tetragonal Ir$_{4}$Ru (I4/m) by MACE-MPA-0 (machine-learned potential) => atomic volume 14.3 A^3/atom
cubic PtPd$_{6}$Cu (Fm$\bar{3}$m) by WC => mean density of states in a window of roughly ±0.2 eV centred on E$_{F}$ 1.484 states/eV per atom
Cu3Sc2AlO6 (C2/m) by DFT-PBEsol => VRH shear modulus G 54.93 GPa, VRH-averaged elastic modulus E 147.6 GPa, frequency of the highest optical mode at Γ in the computed cell 711.5 cm⁻¹, energy relative to the composition-weighted average of CuAlO$_{2}$ and CuScO$_{2}$ in their R$\bar{3}$m forms 28.38 meV per atom, VRH Poisson's ratio 0.343, aggregate compressional wave velocity V$_{P}$ 6.943 km s⁻¹
tetragonal Fe$_{2}$Al (I4/mcm) by DFT-PBEsol (remark: without LO-TO splitting) => ω$_{max}$(Γ) 568 cm⁻¹
LaNaOSe (P4/nmm) by SevenNet-l3i5 (machine-learned potential) => VRH shear modulus G 28.77 GPa, VRH-averaged elastic modulus E 74.22 GPa, elastic modulus C$_{11}$ 111.3 GPa, elastic modulus C$_{12}$ 39.85 GPa, elastic modulus C$_{13}$ 33.94 GPa, elastic modulus C$_{33}$ 93.92 GPa
rhombohedral Pb$_{4}$SnS$_{4}$Se (R$\bar{3}$m), +2% biaxial (0001) strain at constant perpendicular cell length by GAM => lowest zone-center optical phonon frequency (negative if imaginary) -94.19 cm⁻¹
rhombohedral BaSrAuGe (R3m), at the lattice parameters of BaSrCuGe by DFT-PBEsol => ρ$_{ph}$(300 K) in the ab plane 57.39 μΩ-cm, phonon-induced electrical resistivity in the c direction at 300 K 184.8 μΩ-cm, λ 0.491, electronic mean free path ℓ at 300 K 3.574 nm
orthorhombic Hf$_{2}$ZrTa$_{3}$Ti$_{6}$ (Cmmm) by PET-OMat-S (machine-learned potential) => lowest zone-center optical phonon frequency (negative if imaginary) 39.15 cm⁻¹
Sr2FeO2F2 (I4/mmm), -3.6% uniaxial strain along [110] by DFT-HSE06 (remark: doubtful) => calculated band-gap energy 1.71 eV
orthorhombic Y$_{2}$ScInN$_{4}$ (Cmmm), (001) biaxial strain, ε = +1.2% by DFT-PBEsol (remark: doubtful) => mean high-frequency relative permittivity 10.25, n$_{avg}$ (long-wavelength limit, mean over directions) 3.202
hexagonal NaBeN (P6$_{3}$/mmc) by DFT-r2SCAN => atomic volume 9.9 A^3/atom
trigonal BaMgAsH (P3m1) by DFT-r2SCAN => atomic volume 22.5 A^3/atom
orthorhombic Pb$_{2}$IrRhN$_{2}$ (Pmmm) by DFT-r2SCAN => ΔH$_{f}$ 0.41 eV atom⁻¹
tetragonal Fe$_{4}$HfSi$_{3}$ (P4/mmm) by HISS => lowest zone-center optical phonon frequency (negative if imaginary) 185.8 cm⁻¹
A-type La$_{2}$O$_{3}$, +1.5% [11$\bar{2}$0] uniaxial strain by DFT-r2SCAN (remark: without LO-TO splitting) => ω$_{max}$(Γ) 442 cm⁻¹ [expt.: unstrained La2O3 (P-3m1): highest zone-centre phonon = 408 cm⁻¹ (single crystal, Raman spectroscopy)]
MgZnSe2 (P3m1) by DFT-HSE06 => calculated E$_{g}$^dir 2.755 eV